First-principles data

Ba2O5Ta (space group P-1, triclinic) was studied in r2SCAN meta-GGA, where its energy of formation equals -3.02 eV per atom. When NiPt (P4/mmm) is measured, the formation enthalpy is -0.096 eV/atom (298 K, calorimetry). NiPt (space group Pmma, orthorhombic) was studied in r2SCAN meta-GGA, where its energy of formation equals -0.09 eV per atom. Within r2SCAN meta-GGA, CuHfO5V (space group P21/c, monoclinic) is found to have an energy of formation of -2.56 eV per atom. Within r2SCAN meta-GGA, H5PdY3 (space group Pmmm, orthorhombic) is found to have an energy of formation of -0.76 eV per atom.